{"formula": "NbRh3", "sg": "Pm-3m", "case": "-2% (111) biaxial strain", "xc": "r2SCAN meta-GGA", "average volume per atom [Å3/atom]": 14.0, "expt.": "unstrained NbRh3 (Pm-3m): volume 14.34 Å³/atom (diffraction)"}
{"formula": "Ti3As4", "sg": "Pnma", "xc": "r2SCAN meta-GGA", "average volume per atom [Å3/atom]": 18.4}
{"formula": "gamma-indium monoselenide", "sg": "R3m", "xc": "PET-OMat-S+D3(BJ) (machine-learned potential)", "average volume per atom [Å3/atom]": 29.3}
{"formula": "VNb2", "sg": "I4/mmm", "xc": "rev-vdW-DF2", "average volume per atom [Å3/atom]": 16.5}
{"formula": "Cs2MgI4", "sg": "I4/mmm", "xc": "r2SCAN meta-GGA", "average volume per atom [Å3/atom]": 46.8}
{"formula": "Ca3SeSi3", "sg": "Cmmm", "xc": "SevenNet-l3i5 (machine-learned potential)", "average volume per atom [Å3/atom]": 31.0}
{"formula": "2H-aluminum phosphide", "case": "at p = 3 GPa", "xc": "r2SCAN meta-GGA", "average volume per atom [Å3/atom]": 19.9}
{"formula": "Sr2Y2NaAgSe6", "sg": "Amm2", "xc": "DFT (PBEsol)", "average volume per atom [Å3/atom]": 25.2}